First-principles data

beta-ZnP2, (001) face, thickness t = 7.4 Å
functional: DFT (PBE)
ionization energy: 4.89 eV

NaLi2H3 (sodium lithium hydride) (P-3m1, #164), (10-10) face, thickness t = 5.3 Å
functional: HSE06@PBE
ionization energy: 5.40 eV

Cu2O (copper oxide) (Pn-3m, #224), (111) face, thickness t = 9.8 Å
functional: DFT-LDA
ionization energy: 5.27 eV
experimental value: ionisation energy 5.62 eV (cuprite, simple cubic, (111) face, 300 K, photoemission with 6 eV laser light)

HfSe2 (hafnium selenide), two-dimensional structure
functional: r2SCAN+rVV10
ionization energy: 5.91 eV

GaAlNP (P3m1, #156), (11-20) face, thickness t = 7.0 Å
functional: PBE+D4
ionization energy: 5.42 eV

ordered CdS0.4Se0.2Te0.4 (R3m, #160), (11-20) face, thickness t = 8.7 Å
functional: DFT (PBEsol)
ionization energy: 5.57 eV

InSe (indium selenide), Ga substituting for In in a sheet, 1 out of 16
functional: DFT (PBEsol)
ionization energy: 5.43 eV

clinopyroxene MgGeO3 (C2/c), (001) surface, 10.3 Å film
functional: HSE06@PBE
ionization energy: 7.99 eV